Calculated properties

[r2SCAN meta-GGA] Cs2Zn3N2S (#1): density = 4.24 g/cm^3, energy relative to competing phases = 58 meV per atom, cohesive energy E_c = 2.71 eV/atom
[r2SCAN+rVV10] K3ZnH5 (#140): mean atomic volume = 16.8 Å^3/atom [lab value: volume = 17.83 Å³/atom (diffraction)]
[r2SCANh] barium nitride hydride (#166): mean atomic volume = 24.0 Å^3/atom [lab value: volume = 23.97 Å³/atom (293 K, diffraction)]
[r2SCAN+rVV10] La2SeI4 (#12): calculated E_g = 1.47 eV